Simulation summary

monoclinic Ge$_2$SnSe$_2$Te$_2$ (C2/m) was studied in HSE06, where its calculated E$_g$ equals 0.00 eV.
tetragonal HgPdCs$_2$Br$_6$ (I4/mmm) was studied in DD-r2SCANH, where its calculated E$_g$ equals 2.69 eV.
cubic Sc$_4$PbBaO$_8$ (F-43m) was studied in HSE06, where its calculated E$_g$ equals 3.66 eV.
Within PBEsol+SOC, Ir2NiSn (P4/mmm) is found to have a calculated E$_g$ of 0.00 eV.
wurtzite InP (P6$_3$mc) (+2.25% shear, axes [0001] and [1-100]) was studied in RS-DDH, where its calculated E$_g$ equals 1.18 eV. When InP (P63mc) is measured, the band gap is 1.42 eV (nanostructure, 300 K, photoluminescence).
Within GW (G0W0@r2SCAN), chloranil (C$_6$Cl$_4$O$_2$) ((001) biaxial strain, ε = -1.5%) is found to have a calculated E$_g$ of 4.12 eV.
Within PBEsol+DMFT, Zn2Ni12CuAg (Cmmm) is found to have a calculated E$_g$ of 0.00 eV.
Within r2SCAN+D3(BJ), monoclinic Ag$_2$SbAlTe$_4$ (C2) is found to have a calculated E$_g$ of 0.92 eV.
tetragonal Zn$_2$Ag$_3$F$_7$ (I4/mmm) (at 16 gigapascals) was studied in HSE06, where its calculated E$_g$ equals 3.21 eV.
tetragonal Bi$_3$S$_3$O$_2$ (I4/mmm) (at 3 gigapascals) was studied in rev-vdW-DF2, where its calculated E$_g$ equals 0.15 eV.
Within MS1, Ba2Sr2SnGeS8 (Pm) is found to have a calculated E$_g$ of 2.97 eV.
cubic NiCdRbCsF$_6$ (F-43m) (AFM stacking of FM (111) layers) was studied in GW (G0W0@r2SCAN), where its calculated E$_g$ equals 5.83 eV.
Within HSE06, BeCdSiO4 (I-4) (on the lattice of BeCdGeO4) is found to have a calculated E$_g$ of 4.40 eV.
Within HSE06, monoclinic ZnHg$_3$Se$_3$Te (Pm) (constrained to the Cd$_3$ZnSe$_3$Te lattice) is found to have a calculated E$_g$ of 0.37 eV.
hexagonal CuNiSrSi (P6$_3$mc) (+1.6% axial strain in the [11-20] direction) was studied in v2-sregTM, where its calculated E$_g$ equals 0.00 eV.
Within HSE06+D3(BJ), monoclinic C$_6$H$_8$N$_8$S$_8$ (C2/m) (at 3 gigapascals) is found to have a calculated E$_g$ of 0.00 eV.